According to LDA (VWN), NiO in P4/nmm has a density of states within about 0.4 eV of the Fermi level of 0.904 states/eV per atom.
At the DFT (LDA) level, CoFe in Pm$\bar{3}$m (uniaxial strain ε = -2% along [111]) shows a volume of 10.5 Å³ per atom. When unstrained CoFe (Pm-3m) is measured, the volume is 11.66 Å³/atom (diffraction).
According to DFT-PBEsol, AgIn in P$\bar{6}$m2 has a formation energy of 0.01 eV per atom.
At the DFT-PBE level, NiPt in P3m1 (magnetic ordering: ferromagnetic) shows a density of states within about 0.4 eV of the Fermi level of 1.436 states/eV per atom, a spin polarisation near the Fermi level of -52.21 % and a largest spin moment on one atom of 0.821 μB. Experiment gives Ni0.5Pt0.5 (alloy, Fm-3m) an ordered moment of 0.28 μB (for Ni, magnetic diffuse neutron scattering).
At the PET-OMat-S (machine-learned potential) level, Li4Nb3Mn3Te2O16 in Cm (-2.4% uniaxial strain along [010]) (remark: not the ground state) shows a volume of 12.7 Å³ per atom.
According to rev-vdW-DF2, ordered WSe$_{0.25}$Te$_{1.75}$ in P3m1 (uniaxial strain ε = -3% along [1$\bar{1}$00]) has a volume of 24.4 Å³ per atom.
At the DFT (r2SCAN) level, Li3N in P6/mmm (remark: without LO-TO splitting) shows a highest zone-center phonon frequency of 681 cm⁻¹.
At the GW (G0W0@PBE) level, C in Fd-3m shows a calculated smallest direct gap of 7.391 eV. When C (Fd-3m) is measured, the smallest direct gap is 7.3 eV (diamond, 298 K).